compound & space group & system & measured & functional & remark & calculated band gap [eV] \\
\hline
Ag2 Al1 Li1 & Fm-3m, #225 & - & - & r2SCAN+D3(BJ) & - & 0.00 \\
La1 Se1 & Fm-3m, #225 & cell parameters taken from LaS & unstrained La1 Se1 (NaCl type, Fm-3m): band gap 0 eV (a metal, no gap) & GGA-PBEsol & - & 0.00 \\
PbSi4C7 & P-6 & at 2 GPa & - & GW (G₀W₀@PBE) & - & 0.41 \\
CuGaS2 & R-3m & -1.5% biaxial strain in the (0001) plane & CuGaS2 (I-42d): band gap 2.53 eV (with an exciton binding energy of 29 meV added, extrapolated to 0 K, by photoluminescence, on a single crystal) & r²SCAN & - & 0.00 \\
Ba1 O9 Sr2 Ti3 & P4/mmm, #123 & (001) plane strained biaxially by +1.6%, remaining dimensions unchanged & - & GGA-PBEsol & - & 1.76 \\
Ca3 P1 Sb1 & Pmm2, #25 & - & - & HSE06@PBE & doubtful: the step to a band edge, which was taken from another method's bands, may not hold here & 0.94 \\
Ge2 Hf1 Si2 Ti3 & Pm, #6 & +2% strain along [100], no Poisson relaxation & - & LDA & - & 0.00 \\
Ca2 In1 & Pnma, #62 & +1% isotropic strain within the (001) plane & - & GGA-PBEsol & - & 0.00 \\
Bi1 K3 Nb2 O9 & P4mm, #99 & +3.6% isotropic strain within the (001) plane & - & GGA-PBE & - & 0.00 \\
alpha-GeTe & R3m & -0.8% biaxial strain in the (11-20) plane & unstrained GeTe (distorted rock salt, R3m): band gap 0.6 eV & HSE03 & - & 0.43 \\
Cd1 F6 Sn1 & R-3, #148 & +1.5% isotropic strain within the (0001) plane & - & PBE0 & - & 6.69 \\
In1 Na1 O6 Si2 & C2/c, #15 & - & - & HSEsol & - & 5.42 \\